- beta-copper tetraiodomercurate in I-42m, +1.5% uniaxial strain along [001]: PBEsol+D3(BJ) calculated smallest direct gap 0.701 eV; vs experiment: Cu2HgI4 (I-42m): band gap = 1.96 eV (film, optical measurement)
- LuScAu2O6 in P2/m: PET-MAD-S 1.6 (machine-learned potential) lowest optical phonon at the zone centre (negative if imaginary) 54.82 cm⁻¹
- Li2RaGeSe4 in I-42m: MS0 volume 26.7 Å³/atom
- InAlPAs in R3m: r2SCAN meta-GGA (remark: without LO-TO splitting) top optical phonon 419 cm-1
- HgN2 in C2/m: MGGAC calculated smallest direct gap 0.858 eV
- SnZn3Se2STe in Cm: PBEsol+D3 (remark: doubtful: it includes the strain energy of another functional's geometry) energy of formation -0.44 eV/atom
- Ti3RhAl3Sn2 in P-62m, on the lattice of Sc3RhAl3Sn2: r2SCAN meta-GGA mean distance to the nearest neighbour 2.668 Å, mean distance from the Ti site to its 11 nearest neighbours 3.092 Å
- h-BN in P63/mmc, +2.4% biaxial strain in the (0001) plane, other dimensions held: HSE06 hybrid DFT calculated band gap 5.38 eV; vs experiment: unstrained BN (hexagonal, P63/mmc): band gap = 5.8 eV (direct)